* WMo2N3 (P-3m1), +2% uniaxial strain along [0001], other dimensions held: DFT (PBEsol) density of electronic states g(E) within roughly 0.4 eV on either side of the Fermi level 0.485 states/eV per atom, strain energy 9.371 meV per atom, uniaxial tensile stress (negative in compression) 15.02 GPa
* PbPt<sub>3</sub>S<sub>4</sub> (#47): PET-OMat-S (machine-learned potential) volume 21.8 A^3/atom
* YSc<sub>2</sub>AlN<sub>4</sub> (#160): DFT (r2SCAN) length of lattice vector a 3.189 Å, length of lattice vector c 31.05 Å, volumetric mass density 4.770 g/cm^3, nearest-neighbor distance averaged over all atoms 2.226 Å
* MoSiC<sub>2</sub> (#156), under uniaxial strain of +3% in the [0001] direction, other dimensions fixed: DFT (LDA) calculated band-gap energy 0.00 eV
* ordered In<sub>0.5</sub>Ga<sub>1.5</sub>O<sub>3</sub> (#8): MACE-MPA-0+D3(BJ) (machine-learned potential) K<sub>0</sub> 87 GPa
* ordered InSe<sub>0.5</sub>S<sub>0.5</sub>, two-dimensional (2D) nanosheet: hybrid DFT (HSE06) (remark: doubtful) ionization potential 6.76 eV
* ScNbO<sub>4</sub> (#4), in the YNbO<sub>4</sub> lattice: DFT (PBEsol) calculated direct band gap 2.846 eV [observed: ScNbO4 (P2/c): optical gap 4.8 eV (from a fit with excitons, not a Tauc plot, at room temperature, by diffuse reflectance, on a powder)]
* SnSrTi<sub>2</sub>O<sub>6</sub> (#38): DFT (PBE) average electron effective mass 0.93 m₀
* ordered HgS<sub>0.5</sub>Se<sub>0.5</sub> (#156), -1.2% isotropic strain within the (0001) plane: DFT (PBEsol) (remark: without LO-TO splitting) maximum zone-center phonon frequency (no LO-TO splitting) 250 cm^-1
* Ag (#225): DFT (r2SCAN) density of electronic states g(E) within roughly 0.2 eV on either side of the Fermi level 0.264 states/eV per atom, average band velocity magnitude at E<sub>F</sub> 14.54 10⁵ m/s
* ScPb<sub>2</sub>SbO<sub>6</sub> (#123), P4/mmm-ordered, unlike-pair fraction 33%: DFT (PBEsol) volume 13.3 A^3/atom
* Sr<sub>3</sub>CdNb<sub>2</sub>O<sub>9</sub> (#164): DFT (PBE) heat of formation -2.63 eV atom⁻¹
* ordered AlP<sub>0.25</sub>As<sub>0.75</sub> (#38), strained +5.4% in shear between [001] and [010]: HSE06@PBE calculated direct band gap 1.848 eV
* ordered Cd<sub>0.5</sub>Zn<sub>0.5</sub>S<sub>0.75</sub>Se<sub>0.25</sub> (#156): Stillinger-Weber (force field) G<sub>VRH</sub> 36.04 GPa, Young's modulus (Voigt–Reuss–Hill average) 93.20 GPa, elastic constant C<sub>11</sub> 127.4 GPa, elastic constant C<sub>12</sub> 49.38 GPa, elastic constant C<sub>13</sub> 47.57 GPa, elastic constant C<sub>33</sub> 131.2 GPa
* GeSb<sub>2</sub>S<sub>2</sub>Te<sub>2</sub> (#160): LAK (remark: doubtful: the gap is so narrow that the bands may be inverted) average electron effective mass 0.07 m₀
* ordered Ta<sub>0.75</sub>Nb<sub>0.25</sub>P (#156): DFT (PBE) volume 19.5 A^3/atom
* Nb<sub>3</sub>SnS<sub>8</sub> (#160): DFT (LDA) (remark: doubtful: it includes the strain energy of another functional's geometry) heat of formation -0.88 eV atom⁻¹
* HfSnGe<sub>2</sub>O<sub>8</sub> (#35), -1.2% isotropic strain within the (010) plane: DFT (PBEsol) length of lattice vector a 6.421 Å, lattice parameter b 6.562 Å, length of lattice vector c 6.051 Å, volumetric mass density 7.431 g/cm^3, nearest-neighbor distance averaged over all atoms 1.915 Å, distance from oxygen to the closest atom in its first coordination shell 1.875 Å
* stannite Cu<sub>2</sub>HgSiTe<sub>4</sub> (#121), -3.6% isotropic strain within the (001) plane: DFT (LDA) strain energy 14.86 meV per atom, half-trace of the in-plane stress tensor (compression negative) -2.521 GPa
* rock-salt BaS (Fm-3m): GW (G0W0@LDA) calculated band-gap energy 3.65 eV [observed: band gap 3.81 eV (NaCl type, single crystal, 2 K, indirect, X conduction band to Gamma valence band)]
* cubic perovskite PbSnO<sub>3</sub>, under uniaxial strain of +2% in the [001] direction, other dimensions fixed: vdW-DF-C09 average electron effective mass 0.21 m₀
* FeCoNi<sub>2</sub> (#25), under uniaxial strain of +0.5% in the [001] direction: MEAM (force field) strain energy 0.157 meV per atom, uniaxial tensile stress (negative in compression) 0.894 GPa
* ordered Cd<sub>0.75</sub>Hg<sub>0.25</sub>Te<sub>0.5</sub>Se<sub>0.5</sub> (#6): Stillinger-Weber (force field) G<sub>VRH</sub> 22.29 GPa, Young's modulus (Voigt–Reuss–Hill average) 57.78 GPa
* VSe<sub>2</sub>, two-dimensional (2D) nanosheet, in-plane ε<sub>xx</sub> = ε<sub>yy</sub> = +1.6%: DFT (PBEsol) (remark: not the ground state; doubtful) density of electronic states g(E) within roughly 0.2 eV on either side of the Fermi level 0.627 states/eV per atom
* GeSi4C5 (P3m1): GFN1-xTB (tight binding) hole effective mass (harmonic mean over directions) 0.923 m₀, G<sub>VRH</sub> 129.7 GPa, Young's modulus (Voigt–Reuss–Hill average) 318.9 GPa, elastic constant C<sub>11</sub> 387.7 GPa, elastic constant C<sub>12</sub> 116.5 GPa
* Rh<sub>3</sub>Pb<sub>2</sub>S<sub>2</sub> (#166): DFT (r2SCAN) volume 19.1 A^3/atom
* cubic CdS (#216), pressure: 1 GPa: DFT (r2SCAN) average electron effective mass 0.14 m₀ [observed: CdS (hexagonal, P63mc) at ambient pressure: electron mass 0.21 m_e]
* SrTiO<sub>3</sub> (#99): DFT (PBE) calculated band-gap energy 1.88 eV [observed: SrTiO3 (cubic perovskite, Pm-3m): band gap 3.25 eV]
* Cr<sub>3</sub>S<sub>4</sub>, two-dimensional (2D) nanosheet: WC magnetic moment per atom 1.32 μB/atom
* ordered GaP<sub>0.5</sub>As<sub>0.5</sub> (#160), R3m-ordered, unlike-pair fraction 38%: DFT (PBE) volumetric mass density 4.567 g/cm^3, nearest-neighbor distance averaged over all atoms 2.414 Å, length of lattice vector a 3.992 Å, length of lattice vector c 77.56 Å
* zincblende AlAs (#216): DFT (LDA) (remark: without LO-TO splitting) maximum zone-center phonon frequency (no LO-TO splitting) 360 cm^-1 [observed: highest zone-centre phonon 363 cm⁻¹ (zinc blende, Raman)]
* Cr<sub>3</sub>MnSe<sub>4</sub> (#10), under uniaxial strain of +3.6% in the [100] direction: DFT (PBEsol) magnetic moment per atom 0.10 μB/atom